DFT results

Compound & Symmetry & Case & Method & Remark & Result & experiment \\
\hline
MgZnSSe & P3m1, #156 & (11$\bar{2}$0) surface plane, 6.0 Å thick film & DFT (r2SCAN) & - & electron affinity 3.1 eV & - \\
In$_2$AlGaP$_4$ & Cm, #8 & (010) surface plane, 10.1 Å thick film & DFT-PBEsol & - & calculated smallest direct gap 1.388 eV & - \\
HfTaC2 & R-3m & Cl substituting for C, 25% Cl & DFT (LDA) & - & density of states within about 0.4 eV of the Fermi level 0.456 states/eV per atom & - \\
BiSbI$_3$Br$_3$ & - & 2D sheet & HSEsol & doubtful & ionization energy 7.2 eV & - \\
zinc-blende GaAs & F-43m & - & PET-OMat-S+D3(BJ) (machine-learned potential) & - & shear modulus (Hill average) 39.12 GPa; Young's modulus (Hill average) 98.07 GPa; elastic constant C11 101.9 GPa; elastic constant C12 48.45 GPa; elastic constant C44 50.53 GPa; Poisson's ratio (Hill average) 0.253 & shear modulus 46.6 GPa, Young's modulus 119 GPa (single crystal), C11 119 GPa (zincblende, 300 K, recommended value), C12 53.72 GPa (zincblende, single crystal, 298 K, adiabatic), C44 59.44 GPa (single crystal, 300 K), Poisson's ratio 0.24 \\
ScTaB$_2$ & Pmn2$_1$, #31 & (100) surface plane, 9.4 Å thick film & DFT-PBEsol & - & surface energy 2.9 J/m2 & - \\
Sn$_3$GeS$_6$Se$_2$ & P1, #1 & - & r²SCAN+D3(BJ) & - & energy of mixing from Sn2S3Se and Ge2S3Se in the C2 structure 0.444 meV/atom & - \\
PtS2 & - & neutral S-on-Pt antisite in a sheet, under +2% of biaxial strain in its plane, 36-atom cell & hybrid DFT (HSE06) & - & electron affinity 4.6 eV & - \\